| compound | symmetry | functional | result | experiment |
|---|---|---|---|---|
| orthorhombic Cd$_2$SnO$_4$ | - | DFT-PBEsol | lattice constant a 5.569 Å; lattice constant b 9.927 Å | a = 5.546, b = 9.888, c = 3.193 Å (diffraction, on the paper's own axes) |
| Ba2HgS5 | Pnma | r²SCAN+D4 | lattice constant a 12.212 Å; lattice constant b 8.655 Å; lattice constant c 8.370 Å | a = 12.19, b = 8.677, c = 8.371 Å (293 K, diffraction, on the paper's own axes) |
| hcp Re | P63/mmc | rev-vdW-DF2 | lattice constant a 2.766 Å; lattice constant c 4.462 Å | a = 2.76, c = 4.458 Å (powder X-ray diffraction) |
| Ba2NiWO6 | Fm-3m | HSE06+D3 | lattice constant a 7.990 Å | a = 8.064 Å (diffraction) |